Computed values

Task: estimate the PBE result for YScF6 (P-3m1, trigonal).
Answer: cell volume per atom 13.7 Å3/atom

Task: estimate the PET-OMAD-S (machine-learned potential) result for 2H-copper indium oxide.
Answer: cell volume per atom 13.7 Å3/atom
When CuInO2 (R-3m) is measured, the volume is 13.60 Å³/atom (diffraction).